BrCl3Li4 (No. 221) | DFT-HSE06 | lattice constant a: 5.216 Å | density: 2.505 g/cm^3 | avg. NN distance rNN: 2.608 Å | d_min(Li–first shell): 2.608 Å | distance from lithium to the furthest atom in its first coordination sphere: 2.608 Å
C4SiTaTi2 (No. 156) | DFT-r2SCAN | lattice constant a: 3.284 Å | c-axis length: 10.88 Å | density: 5.768 g/cm^3 | avg. NN distance rNN: 1.982 Å | d_min(Si–first shell): 1.877 Å | distance from silicon to the furthest atom in its first coordination sphere: 1.992 Å
CoMn2Zn (No. 99), under an applied pressure of 5 GPa | DFT-r2SCAN | lattice constant a: 2.945 Å | c-axis length: 5.820 Å | density: 7.705 g/cm^3 | avg. NN distance rNN: 2.489 Å | d_min(Co–first shell): 2.433 Å | distance from cobalt to the furthest atom in its first coordination sphere: 2.945 Å
3R-MoS2, -2.4% (0001) biaxial strain | rev-vdW-DF2 | lattice constant a: 3.098 Å | c-axis length: 18.73 Å | density: 5.124 g/cm^3 | avg. NN distance rNN: 2.396 Å | d_min(S–first shell): 2.396 Å | distance from sulfur to the furthest atom in its first coordination sphere: 2.397 Å; vs experimental value: unstrained MoS2 (3R, R3m): density = 5.0098 g/cm³ (single crystal); unstrained MoS2 (rhombohedral, R3m): a = 3.16, c = 18.45 Å
GaO6Y3 (No. 36) | DFT-HSE06 | lattice constant a: 8.833 Å | b-axis length: 11.09 Å | c-axis length: 5.393 Å | density: 5.438 g/cm^3 | avg. NN distance rNN: 2.027 Å | d_min(Ga–first shell): 1.834 Å; vs experimental value: a = 8.843, b = 11.098, c = 5.398 Å (powder, 295 K, X-ray diffraction, on the paper's own axes)
CsHgO2Rb (No. 107) | DFT-HSE06 | lattice constant a: 4.338 Å | c-axis length: 14.51 Å | density: 5.484 g/cm^3 | avg. NN distance rNN: 2.329 Å
CoHfNiSi3 (No. 160) | DFT-r2SCAN | lattice constant a: 3.864 Å | c-axis length: 20.09 Å | density: 7.296 g/cm^3 | avg. NN distance rNN: 2.345 Å | d_min(Co–first shell): 2.333 Å | distance from cobalt to the furthest atom in its first coordination sphere: 2.554 Å
AuPd4Sn (No. 12), [001] axis strained uniaxially by -1.5% | DFT-r2SCAN | lattice constant a: 8.845 Å | b-axis length: 3.986 Å | c-axis length: 5.725 Å | density: 12.81 g/cm^3 | avg. NN distance rNN: 2.796 Å | d_min(Au–first shell): 2.814 Å